Simulation summary

Q: What does r2SCAN give for SiSn [Fm-3m]?
A: The volume per atom is 22.2 Å³ per atom.

Task: estimate the rev-vdW-DF2 result for Bi2Ge3O9 [P63/m] (-2.4% biaxial strain in the (11-20) plane).
Answer: volume per atom 14.5 Å³ per atom
In the lab, unstrained Bi2Ge3O9 (P63/m) shows a volume of 14.86 Å³/atom (diffraction).

Task: estimate the HSE06 result for BaCaIrZn6 [P3m1].
Answer: volume per atom 20.6 Å³ per atom

Task: estimate the r2SCAN result for Hf4ZrSnN8 [Amm2] (uniaxially strained by +1.2% along [010]).
Answer: volume per atom 12.1 Å³ per atom

Task: estimate the PBEsol result for Ag2CuSn2 [I4mm].
Answer: volume per atom 19.1 Å³ per atom

Q: What does r2SCAN give for Cr8Co [I4/mmm] (remark: doubtful)?
A: The volume per atom is 11.4 Å³ per atom.

Task: estimate the r2SCAN result for Zr6FeIn5 [Immm].
Answer: volume per atom 21.2 Å³ per atom

Task: estimate the PBEsol result for Y2MnZrS6 [R3].
Answer: volume per atom 22.0 Å³ per atom

Q: What does PET-OMat-S (machine-learned potential) give for USb2 [Pnma]?
A: The volume per atom is 27.4 Å³ per atom.
Experimentally, USb2 (P4/nmm) has a volume of 26.59 Å³/atom (diffraction).

Task: estimate the r2SCAN+D3(BJ) result for C26H12Br4GaS14 [P2_1/m] ((001) plane strained biaxially by +1.6%).
Answer: volume per atom 16.2 Å³ per atom
In experiments on unstrained C26H12Br4GaS14 (P21/m), the volume is 16.26 Å³/atom (298 K, diffraction).

Q: What does r2SCAN give for Ti4C3O [Cmmm]?
A: The volume per atom is 10.0 Å³ per atom.

Q: What does PBEsol give for Ca2CdPBi [Cmc2_1]?
A: The volume per atom is 26.2 Å³ per atom.

Task: estimate the PBEsol result for Sc5Pt4Mg [P4/mmm].
Answer: volume per atom 18.1 Å³ per atom

Task: estimate the r2SCAN result for V4W4Sn [Imm2] (at 2 GPa).
Answer: volume per atom 15.2 Å³ per atom

Q: What does LDA give for C10H10Br6IN2P [C2/m]?
A: The volume per atom is 14.2 Å³ per atom.

Q: What does SevenNet-l3i5 (machine-learned potential) give for Y4CPb2 [I4/mmm]?
A: The volume per atom is 26.7 Å³ per atom.

Task: estimate the rev-vdW-DF2 result for TaTiPtSe6 [Cm] (remark: doubtful: this method may have relaxed the cell to another structure than the given one).
Answer: volume per atom 22.0 Å³ per atom

Q: What does PBEsol give for HfMn3Mg8 [P3m1]?
A: The volume per atom is 19.9 Å³ per atom.

Task: estimate the MACE-MPA-0 (machine-learned potential) result for Rh6FeCuGa8 [I4/mmm].
Answer: volume per atom 13.7 Å³ per atom

Q: What does MACE-MPA-0 (machine-learned potential) give for Ga4BAs3Sb2 [Cm]?
A: The volume per atom is 23.7 Å³ per atom.

Q: What does PBEsol give for Ir2Ni2Ge3Si [Pm] ((010) plane strained biaxially by +3%)?
A: The volume per atom is 14.4 Å³ per atom.

Q: What does r2SCAN give for K4Li2AlGaP4 [I222]?
A: The volume per atom is 23.0 Å³ per atom.

Q: What does HSE06 give for C4H24F12N12Zr2 [P-1] (remark: doubtful: this method may have relaxed the cell to another structure than the given one)?
A: The volume per atom is 11.4 Å³ per atom.

Task: estimate the rev-vdW-DF2 result for WTa2S2Se4 [Cm].
Answer: volume per atom 20.6 Å³ per atom